First-principles data

| Compound | Space group | Case | observed | Method | Remark | Result |
|---|---|---|---|---|---|---|
| zinc tin antimonide (ZnSnSb2) | I-42d | Ta_{Sn}, 1 in 8 | undoped ZnSnSb2 (chalcopyrite, I-42d): band gap 0.4 eV | HSE06 | - | theoretical largest E_g near the Fermi energy 0.383 eV; theoretical HOMO-LUMO energy gap ΔE_HL 0.383 eV; total magnetization of the cell 0.999 μB; maximum local spin moment 0.642 μB |
| rubidium pentafluoroantimonate (Rb2SbF5) | Cmcm | Mg_{Sb}, 1 in 4 | - | PBEsol | - | theoretical largest E_g near the Fermi energy 3.589 eV; theoretical HOMO-LUMO energy gap ΔE_HL 0.460 eV |
| B4PAs2Sb | Pmm2 | N_{P}, 1 in 8 | - | r²SCAN+D3(BJ) | - | theoretical largest E_g near the Fermi energy 0.682 eV; theoretical HOMO-LUMO energy gap ΔE_HL 0.682 eV |
| MgScCrS4 | Imma | Ti_{Sc}, 1 in 4 | - | HSE06 | doubtful | theoretical largest E_g near the Fermi energy 1.648 eV |
| M-YTaO4 | C2/c | Br substituting for O (3-fold site), 1 in 16 | undoped YTaO4 (C2/c): band gap 5.0 eV (transmittance) | r²SCAN | - | theoretical largest E_g near the Fermi energy 2.925 eV; theoretical HOMO-LUMO energy gap ΔE_HL 0.647 eV |
| InAsS3 | - | neutral As-on-S antisite (next to 2 As and 1 In) in a sheet, 20-atom cell | - | HSE06 | - | theoretical largest E_g near the Fermi energy 1.556 eV; theoretical HOMO-LUMO energy gap ΔE_HL 0.000 eV |
| B4P2AsSb | Pmm2 | - | - | HSE06 | - | theoretical largest E_g near the Fermi energy 1.301 eV; theoretical HOMO-LUMO energy gap ΔE_HL 1.301 eV |
| MgHgZn2Te4 | P3m1 | V_{Te}^0 (next to 3 Hg and 1 Zn), 32-atom cell | - | DD-PBE0 | - | theoretical largest E_g near the Fermi energy 0.774 eV; theoretical HOMO-LUMO energy gap ΔE_HL 0.774 eV |
| Ga8Te3SeS4 | P1 | - | - | GW (G₀W₀@PBEsol) | - | theoretical largest E_g near the Fermi energy 1.705 eV; theoretical HOMO-LUMO energy gap ΔE_HL 1.705 eV |
| LiZrRhSn | F-43m | V_{Rh}^0, 32-atom cell | - | r²SCAN | - | theoretical largest E_g near the Fermi energy 0.795 eV; theoretical HOMO-LUMO energy gap ΔE_HL 0.000 eV |
| Sn2TiO4 | P4_2/mbc | Ga_{Sn}, 1 in 8 | undoped Sn2TiO4 (P42/mbc): band gap 1.5 eV (powder, surface photovoltage spectroscopy) | r²SCAN+D3(BJ)-ATM | - | theoretical largest E_g near the Fermi energy 0.504 eV; theoretical HOMO-LUMO energy gap ΔE_HL 0.504 eV |
| Y2OBr2 | - | V_{Y}^0 (13-fold site) in a sheet, 20-atom cell | - | HSE06 | - | theoretical largest E_g near the Fermi energy 2.144 eV; theoretical HOMO-LUMO energy gap ΔE_HL 0.000 eV |
| alpha-NiMoO4 | C2/m | H substituting for O (site 5 of 5), 1 in 16 | undoped NiMoO4 (C2/m): optical gap 2.81 eV (powder, UV-Vis diffuse reflectance) | r²SCAN+rVV10 | - | theoretical largest E_g near the Fermi energy 1.024 eV; theoretical HOMO-LUMO energy gap ΔE_HL 1.024 eV |
| Ba3CaRu2O9 | P63/mmc | neutral Ru interstitial, 30-atom cell | - | HISS | not the ground state | theoretical largest E_g near the Fermi energy 2.183 eV; theoretical HOMO-LUMO energy gap ΔE_HL 2.183 eV; total magnetization of the cell 8 μB; maximum local spin moment 1.735 μB |
| ScInTe3 | Cc | Lu_{Sc}, 1 in 6 | - | PBEsol | - | theoretical largest E_g near the Fermi energy 0.377 eV; theoretical HOMO-LUMO energy gap ΔE_HL 0.377 eV |
| Sn3Ge5SeTe7 | P1 | Ga substituting for Ge (site 5 of 5), 1 in 10 | - | HSE06 | - | theoretical largest E_g near the Fermi energy 0.395 eV; theoretical HOMO-LUMO energy gap ΔE_HL 0.000 eV |
| Sn2PtSe6 | P-31m | neutral Se-on-Sn antisite, 27-atom cell | - | SOGGA | - | theoretical largest E_g near the Fermi energy 0.746 eV; theoretical HOMO-LUMO energy gap ΔE_HL 0.746 eV |
| CaSn2S4 | Ama2 | - | - | HSE06 | - | theoretical largest E_g near the Fermi energy 2.236 eV; theoretical HOMO-LUMO energy gap ΔE_HL 2.236 eV |
| MgP2 | Cmce | Sb_{P} (3-fold site), 1 in 48 | - | RS-DDH | - | theoretical largest E_g near the Fermi energy 1.184 eV; theoretical HOMO-LUMO energy gap ΔE_HL 1.184 eV |
| Cu2HgSiSe2Te2 | C2 | Br_{Te}, 1 in 8 | - | HSE06 | - | theoretical largest E_g near the Fermi energy 0.760 eV; theoretical HOMO-LUMO energy gap ΔE_HL 0.000 eV |
| Li2MgCoF6 | R3 | - | - | HSE06 | - | theoretical largest E_g near the Fermi energy 5.236 eV; theoretical HOMO-LUMO energy gap ΔE_HL 5.236 eV; maximum local spin moment 2.727 μB |
| La3SiN3O2 | Fmm2 | Se_{O} (14-fold site), 1 in 8 | - | r²SCAN | - | theoretical largest E_g near the Fermi energy 2.114 eV; theoretical HOMO-LUMO energy gap ΔE_HL 2.114 eV |
| stannite-type Cu2CdGeTe4 | - | - | - | HSE12s | doubtful | theoretical largest E_g near the Fermi energy 0.741 eV |
| MnI4 | P-1 | V substituting for Mn, 1 in 6 | - | HSE06 | doubtful | theoretical largest E_g near the Fermi energy 0.274 eV; theoretical HOMO-LUMO energy gap ΔE_HL 0.274 eV |